Calculated properties

* Te$_2$As$_2$Se (space group R$\bar{3}$m): DFT (LDA) calculated lowest direct bandgap 0.425 eV
* FrNa2AsSe4 (space group I-42m), on the lattice of FrNa2AsS4: M06-SX calculated lowest direct bandgap 2.538 eV
* In$_2$PbI$_6$ (space group R3): DFT-PBEsol calculated lowest direct bandgap 1.038 eV
* silver aluminum disulfide (space group R$\bar{3}$m), [1$\bar{1}$00] axis strained uniaxially by -2.4%: r2SCAN50 calculated lowest direct bandgap 5.644 eV; vs measured: unstrained AgAlS2 (chalcopyrite, I-42d): band gap = 3.13 eV
* hafnium dioxide (space group Pca2$_1$), ε = -4.5% along [001], all other strain components zero: DFT (r2SCAN) calculated lowest direct bandgap 5.058 eV; vs measured: unstrained HfO2 (monoclinic, P21/c): smallest direct gap = 5.61 eV (powder, 300 K, diffuse reflectance)
* Mg$_3$ZnO$_4$ (space group P3m1): rMS-RPBEl calculated lowest direct bandgap 2.296 eV
* Na2TeCl4I2 (space group I4/m): DFT (r2SCAN) calculated lowest direct bandgap 1.432 eV
* Na2BeGeSe3S (space group P1): DD-RSH-CAM calculated lowest direct bandgap 3.834 eV